HfPd₁₀Ta (C2/m, monoclinic)
functional: PET-MAD-S 1.6 (machine-learned potential)
VRH shear modulus G: 66.14 GPa
E_VRH: 174.5 GPa
highest zone-center phonon frequency of the computed cell: 210.9 1/cm
excess enthalpy over a mechanical mixture of Cmmm TaPd₅ and Cmmm HfPd₅: -3.788 meV per atom
ν_VRH: 0.319
polycrystalline longitudinal sound velocity: 4.417 km s⁻¹

calcium difluoride (Fm3̄m, cubic)
functional: PBEsol
VRH shear modulus G: 42.23 GPa
E_VRH: 109.0 GPa
C11: 166.9 GPa
C12: 47.08 GPa
C44: 33.32 GPa
lab value: shear modulus = 42.7 GPa (polycrystal, 298 K, Hill average computed from single-crystal elastic constants), Young's modulus = 98.6 GPa, C11 = 164.4 GPa (cubic, single crystal, 298 K), C12 = 44.8 GPa (single crystal), C44 = 33.78 GPa

Y2ZrAl6 (P6/mmm)
functional: PET-OMat-S (machine-learned potential)
VRH shear modulus G: 62.15 GPa
E_VRH: 148.7 GPa
C11: 175.4 GPa
C12: 45.72 GPa
C13: 49.11 GPa
C33: 111.2 GPa

CaIn₄MgO₈ (Pm, monoclinic)
functional: PBEsol
VRH shear modulus G: 32.76 GPa
E_VRH: 86.15 GPa
highest zone-center phonon frequency of the computed cell: 647.9 1/cm
ν_VRH: 0.315
polycrystalline longitudinal sound velocity: 4.654 km s⁻¹
speed of sound (shear waves, polycrystal): 2.418 km s⁻¹

BaInP (P3m1)
functional: PET-OMat-S (machine-learned potential)
VRH shear modulus G: 18.41 GPa
E_VRH: 46.33 GPa
C11: 59.63 GPa
C12: 18.53 GPa
C13: 22.74 GPa
C33: 42.36 GPa

Bi₄P₂Se₃ (P3̄m1, trigonal)
functional: PET-MAD-S 1.6+D3(BJ) (machine-learned potential)
VRH shear modulus G: 25.74 GPa
E_VRH: 64.71 GPa
C11: 91.35 GPa
C12: 27.59 GPa
C13: 28.53 GPa
C33: 57.16 GPa

Ba2GaVO6 (Fm-3m)
functional: r2SCAN
VRH shear modulus G: 99.04 GPa
E_VRH: 249.2 GPa
C11: 258.6 GPa
C12: 128.5 GPa
C44: 131.3 GPa

Y2NiZn (P4/mmm)
functional: MACE-MPA-0 (machine-learned potential)
VRH shear modulus G: 28.12 GPa
E_VRH: 73.94 GPa
C11: 108.1 GPa
C12: 47.22 GPa
C13: 50.87 GPa
C33: 87.12 GPa

Al₄AsP₂Sb (P4̄m2, tetragonal)
functional: PET-OMat-S (machine-learned potential)
VRH shear modulus G: 37.70 GPa
E_VRH: 95.46 GPa
C11: 125.9 GPa
C12: 26.80 GPa
C13: 50.97 GPa
C33: 102.9 GPa

KRhS2 (P-3m1)
functional: PET-OMAD-S (machine-learned potential)
VRH shear modulus G: 35.77 GPa
E_VRH: 91.70 GPa
C11: 134.1 GPa
C12: 51.94 GPa
C13: 38.67 GPa
C33: 109.7 GPa

AlHf₂Ni₂Sb (I4̄2d, tetragonal)
functional: SevenNet-l3i5 (machine-learned potential)
VRH shear modulus G: 45.18 GPa
E_VRH: 122.2 GPa
C11: 214.3 GPa
C12: 96.80 GPa
C13: 97.24 GPa
C33: 225.8 GPa

YSc2AlN4 (Cmmm)
functional: PET-OMat-S (machine-learned potential)
VRH shear modulus G: 118.9 GPa
E_VRH: 294.0 GPa
ν_VRH: 0.237
polycrystalline longitudinal sound velocity: 8.568 km s⁻¹
speed of sound (shear waves, polycrystal): 5.033 km s⁻¹
Debye temperature from elastic constants: 734.1 K

HfV₄ (C2/m, monoclinic)
functional: MACE-MPA-0 (machine-learned potential)
remark: doubtful: it relaxed to a cell whose proportions differ from the given one's by over 8%
VRH shear modulus G: 22.85 GPa
E_VRH: 64.39 GPa
ν_VRH: 0.409
polycrystalline longitudinal sound velocity: 4.241 km s⁻¹
speed of sound (shear waves, polycrystal): 1.663 km s⁻¹
Debye temperature from elastic constants: 225.7 K

CuHf₂Ru (Fm3̄m, cubic)
functional: PET-OMat-S (machine-learned potential)
VRH shear modulus G: 40.98 GPa
E_VRH: 113.1 GPa
C11: 193.0 GPa
C12: 138.7 GPa
C44: 54.01 GPa
ν_VRH: 0.380

SrCO3 (Ama2)
functional: SevenNet-l3i5 (machine-learned potential)
VRH shear modulus G: 17.17 GPa
E_VRH: 45.72 GPa
ν_VRH: 0.332
polycrystalline longitudinal sound velocity: 4.551 km s⁻¹
speed of sound (shear waves, polycrystal): 2.284 km s⁻¹
Debye temperature from elastic constants: 309.9 K
lab value: SrCO3 (Pnma): longitudinal speed of sound = 5.3 km/s (isotropic average from Brillouin elastic constants), transverse speed of sound = 2.8 km/s (isotropic average from Brillouin elastic constants); SrCO3 (strontianite (aragonite type), Pnma): shear modulus = 32 GPa (single crystal, 298 K, from single-crystal stiffnesses, Brillouin spectroscopy)

InLu₂S (R3̄m, rhombohedral)
functional: PET-OMat-S (machine-learned potential)
VRH shear modulus G: 38.70 GPa
E_VRH: 98.57 GPa
C11: 124.1 GPa
C12: 32.90 GPa
C13: 56.86 GPa
C33: 111.9 GPa

Br₂CaN₂Sr₃ (R3̄m, rhombohedral)
functional: SevenNet-0 (machine-learned potential)
VRH shear modulus G: 27.65 GPa
E_VRH: 69.34 GPa
C11: 83.51 GPa
C12: 28.75 GPa
C13: 29.78 GPa
C33: 79.21 GPa

AgAl₅Ti (P4/mmm, tetragonal)
functional: PET-OMAD-S (machine-learned potential)
remark: doubtful: it relaxed to a cell whose proportions differ from the given one's by over 8%
VRH shear modulus G: 33.26 GPa
E_VRH: 89.44 GPa
C11: 164.2 GPa
C12: 33.37 GPa
C13: 90.28 GPa
C33: 107.4 GPa

AgBa₂I₆Tl (R3, rhombohedral)
functional: PET-MAD-S 1.6 (machine-learned potential)
VRH shear modulus G: 3.75 GPa
E_VRH: 10.47 GPa
C11: 21.09 GPa
C12: 15.47 GPa
C13: 14.93 GPa
C33: 20.10 GPa

titanium orthosilicate (I4̄, tetragonal)
functional: PBEsol
VRH shear modulus G: 25.32 GPa
E_VRH: 70.14 GPa
C11: 140.1 GPa
C12: 72.63 GPa
C13: 91.26 GPa

Ba₃Ga₂O₆ (I4/mmm, tetragonal)
functional: MACE-MPA-0 (machine-learned potential)
VRH shear modulus G: 43.12 GPa
E_VRH: 112.4 GPa
C11: 134.0 GPa
C12: 100.7 GPa
C13: 54.51 GPa
C33: 170.3 GPa

ScAgIn (Amm2)
functional: PET-OMat-S (machine-learned potential)
VRH shear modulus G: 33.09 GPa
E_VRH: 86.02 GPa
highest zone-center phonon frequency of the computed cell: 201.7 1/cm
ν_VRH: 0.300
polycrystalline longitudinal sound velocity: 4.075 km s⁻¹
speed of sound (shear waves, polycrystal): 2.180 km s⁻¹

FeTeSe (Pmn21)
functional: PBEsol
VRH shear modulus G: 88.76 GPa
E_VRH: 214.4 GPa
ν_VRH: 0.208
polycrystalline longitudinal sound velocity: 5.478 km s⁻¹
speed of sound (shear waves, polycrystal): 3.327 km s⁻¹
Debye temperature from elastic constants: 416.7 K

B2 IrSc (Pm3̄m, cubic)
functional: r2SCAN
VRH shear modulus G: 58.06 GPa
E_VRH: 157.3 GPa
C11: 220.2 GPa
C12: 161.1 GPa
C44: 91.04 GPa
ν_VRH: 0.355